DFT results

PBEsol predicts that the Mn-Ga compound MnGa₄ (Im-3m, #229) has a mean atomic volume of 16.8 Å3/atom. PBEsol gives Sc4In3N7 (R3m) (-1.5% uniaxial strain along [0001]) a mean atomic volume of 11.6 Å3/atom. r²SCAN predicts that the Nb-Ir-Al compound NbIr₅Al₄ (P4/mmm, #123) has a mean atomic volume of 13.9 Å3/atom. r²SCAN gives B₂PAs (Pmc2₁, #26) a mean atomic volume of 12.6 Å3/atom. PET-OMAD-S (machine-learned potential) gives ordered AlAs₀.₅Sb₀.₅ (P-4m2, #115) (-2.4% equibiaxial strain in (001)) a mean atomic volume of 25.3 Å3/atom. r²SCAN predicts that HgBe3S3Se (R3m) has a mean atomic volume of 17.6 Å3/atom. MACE-MPA-0 (machine-learned potential) gives A15 Ti₃Pd a mean atomic volume of 16.2 Å3/atom. HSE06 predicts that the platinum palladium silicide Pt₂PdSi (Fmmm, #69) has a mean atomic volume of 14.4 Å3/atom. SevenNet-0 (machine-learned potential) predicts that the nickel palladium silicide NiPd₃Si₈ (Pm-3m, #221) has a mean atomic volume of 15.9 Å3/atom. r²SCAN gives BaSrMgB₂S₆ (Cm, #8) (+2% equibiaxial strain in (100)) a mean atomic volume of 22.5 Å3/atom. r²SCAN predicts that Ag₂CdGeS₂TeSe (P1, #1) has a mean atomic volume of 25.8 Å3/atom. r²SCAN gives the tin oxide Sn₄O₅ (I4/m, #87) a mean atomic volume of 16.0 Å3/atom. PBEsol predicts that 2H-germanium (+1.5% uniaxial deformation along [1-100]) has a mean atomic volume of 23.0 Å3/atom. As measured, unstrained Ge (Fd-3m) has a volume of 22.63 Å³/atom (diffraction). vdW-DF-cx predicts that Ca2IrZnC (P4/mmm) has a mean atomic volume of 19.1 Å3/atom. BEEF-vdW predicts that SnP (tin monophosphide) (R-3m, #166) has a mean atomic volume of 28.7 Å3/atom. MS0 gives CsLi2Cl3 (P-4m2) a mean atomic volume of 25.2 Å3/atom.